Calculated properties

At the HSE level, HfTi2PdNi3P4 [Pm] (-1% biaxial strain in the (001) plane) shows an average volume per atom of 13.9 Å^3/atom. At the HSE06+D3 level, C$_{9}$H$_{8}$ClNO$_{3}$ [No. 2] (at p = 3 GPa) shows an average volume per atom of 9.1 Å^3/atom. When C9H8ClNO3 (P-1) at ambient pressure is measured, the volume is 10.76 Å³/atom (120 K, diffraction).